Measurements on Cs2HgSn3S8 (P212121) find a volume of 30.25 Å³/atom (293 K, diffraction). r2SCAN meta-GGA gives orthorhombic Cs₂HgSn₃S₈ (space group No. 19) a volume of 32.1 Å³/atom.